{"compound": "tetragonal ordered InP₀.₅As₀.₅", "space_group": "P4̄m2", "system": "+2.4% biaxial strain in the (001) plane, other dimensions held", "method": "PBE+D3", "energy relative to the unstrained structure [meV per atom]": 11.63, "mean in-plane normal stress in the tension-positive convention [GPa]": 2.660}
{"compound": "monoclinic Ta₂TiMgO₈", "space_group": "P2", "method": "DFT (PBE)", "remark": "doubtful", "conduction-band effective mass [m₀]": 2.59}
{"compound": "tetragonal chromium nitride", "space_group": "I4/mmm", "system": "at 10 GPa", "method": "DFT (PBE)", "net magnetic moment μ [μ_B/atom]": 0.00}
{"compound": "germanium monosulfide", "system": "free-standing 2D crystal, on the lattice of SnS", "method": "HSE06@PBE", "theoretical minimum direct energy gap [eV]": 2.173}
{"compound": "rhombohedral ordered Mg₀.₅Zn₀.₅Se", "space_group": "R3̄m", "method": "DFT (r2SCAN)", "formation enthalpy [eV per atom]": -0.98}
{"compound": "triclinic SnGeSb₄Te₈", "space_group": "P1", "method": "GLLB-SC", "remark": "doubtful", "conduction-band effective mass [m₀]": 0.23}
{"compound": "hexagonal AlGa₂ScO₆", "space_group": "P6̄m2", "method": "hybrid DFT (HSE06)", "theoretical minimum direct energy gap [eV]": 4.354}
{"compound": "Li2PdO2", "space_group": "Immm", "method": "DFT (PBE)", "maximum distance from O to its first-shell neighbors [Å]": 2.059}
{"compound": "VMoGeSi3", "space_group": "Amm2", "method": "WC", "density of states N(E) averaged over approximately E_F ± 0.2 eV [states/eV per atom]": 0.372}
{"compound": "AgCu2Sn", "space_group": "Pmn21", "system": "+1% biaxial strain in the (001) plane", "method": "PET-OMAD-S (machine-learned potential)", "cell volume per atom [A^3/atom]": 15.4}
{"compound": "orthorhombic TiEuGe₂", "space_group": "Cmmm", "method": "PBE+U", "net magnetic moment μ [μ_B/atom]": 1.77}
{"compound": "monoclinic Zn₇HgSe₄S₄", "space_group": "Pm", "method": "DFT (PBE)", "conduction-band effective mass [m₀]": 0.11}
{"compound": "tetragonal Sn₂BaCaO₆", "space_group": "P4/mmm", "method": "SevenNet-l3i5+D3(BJ) (machine-learned potential)", "isotropic shear modulus μ (Hill approximation) [GPa]": 84.78, "Hill-averaged Young's modulus [GPa]": 213.7, "C11 [GPa]": 284.2, "C12 [GPa]": 86.96, "C13 [GPa]": 76.49, "C33 [GPa]": 287.6}
{"compound": "tetragonal ordered Cd₀.₅Hg₀.₅Se", "space_group": "P4̄m2", "method": "PBEsol+D3(BJ)", "cell volume per atom [A^3/atom]": 27.7}
{"compound": "hexagonal Mn₃Sc₃Ge₂Si", "space_group": "P6̄2m", "method": "DFT (PBE)", "formation enthalpy [eV per atom]": -0.62}
{"compound": "MnCrGe2", "space_group": "Fm-3m", "method": "MACE-MPA-0 (machine-learned potential)", "lowest zone-centre optic mode frequency (negative when imaginary) [cm⁻¹]": 64.03}
{"compound": "trigonal silver(I) oxide", "space_group": "P3̄m1", "system": "on the lattice of Ag2F", "method": "revPBE+D3(BJ)", "C13 [GPa]": 43.20, "C33 [GPa]": 111.4, "C44 [GPa]": 16.90, "VRH Poisson's ratio": 0.348, "isotropic aggregate V_P [km/s]": 3.460, "polycrystalline shear wave velocity [km/s]": 1.669}
{"compound": "CdCl2", "space_group": "R-3m", "system": "+4.5% biaxial strain in the (0001) plane", "observed": "unstrained CdCl2 (R-3m): volume = 24.94 Å³/atom (diffraction)", "method": "PET-OMat-S+D3(BJ) (machine-learned potential)", "cell volume per atom [A^3/atom]": 26.3}
{"compound": "A15 AuV₃", "method": "SevenNet-0 (machine-learned potential)", "formation enthalpy [eV per atom]": -0.04}
{"compound": "shandite-type Pb₂Ni₃Se₂", "observed": "volume = 18.59 Å³/atom (diffraction)", "method": "DFT (r2SCAN)", "cell volume per atom [A^3/atom]": 18.8}
{"compound": "CeNO4", "space_group": "Cmcm", "method": "MACE-MPA-0 (machine-learned potential)", "incompressibility [GPa]": 48}
{"compound": "SrCo2P2", "space_group": "I4/mmm", "system": "+1.6% uniaxial strain along [001]", "method": "DFT (PBEsol)", "remark": "doubtful", "average lateral strain [%]": -0.570}
{"compound": "tetragonal VNb₄TaN₆", "space_group": "P4/mmm", "method": "TPSS", "net magnetic moment μ [μ_B/atom]": 0.09}
{"compound": "V2O5", "space_group": "I4/mmm", "system": "on the lattice of Ta2O5", "method": "DFT (LDA)", "density of states N(E) averaged over approximately E_F ± 0.2 eV [states/eV per atom]": 0.405}
{"compound": "rhombohedral TiHfCN", "space_group": "R3m", "method": "MACE-MPA-0 (machine-learned potential)", "formation enthalpy [eV per atom]": -1.39}
{"compound": "trigonal ZnCoO₂", "space_group": "P3m1", "system": "+1.5% biaxial strain in the (0001) plane", "method": "DFT (PBE)", "remark": "not the ground state", "lattice parameter a [Å]": 3.289, "unit-cell parameter c [Å]": 5.238, "ρ [g cm⁻³]": 5.288, "average distance from each atom to its closest neighbor [Å]": 1.993, "shortest center-to-vertex distance in the O coordination polyhedron [Å]": 1.988, "maximum distance from O to its first-shell neighbors [Å]": 2.011}
{"compound": "hexagonal Ge₃Hf₃N₈", "space_group": "P6̄", "system": "-1% biaxial strain in the (0001) plane", "method": "DFT (PBEsol)", "energy relative to the unstrained structure [meV per atom]": 2.380, "mean in-plane normal stress in the tension-positive convention [GPa]": -2.403}
{"compound": "tetragonal ordered Hf₀.₂₅Zr₀.₇₅C", "space_group": "P4/mmm", "method": "PET-MAD-S 1.6 (machine-learned potential)", "cell volume per atom [A^3/atom]": 13.0}
{"compound": "monoclinic Sn₄SSe₂Te", "space_group": "Cm", "method": "PET-OMat-S (machine-learned potential)", "lowest zone-centre optic mode frequency (negative when imaginary) [cm⁻¹]": 31.67}
{"compound": "tetragonal NbZrPb₂O₆", "space_group": "P4/mmm", "system": "+2% biaxial strain in the (001) plane, other dimensions held", "method": "DFT (r2SCAN)", "density of states N(E) averaged over approximately E_F ± 0.2 eV [states/eV per atom]": 0.470, "energy relative to the unstrained structure [meV per atom]": 13.55, "mean in-plane normal stress in the tension-positive convention [GPa]": 7.696}
{"compound": "rhombohedral SnGe₄SeTe₄", "space_group": "R3m", "method": "DFT (PBEsol)", "theoretical band gap E_g [eV]": 0.41}
{"compound": "Sb2STe2", "space_group": "R3m", "system": "at 6 GPa", "method": "PBE+D3", "cell volume per atom [A^3/atom]": 26.7}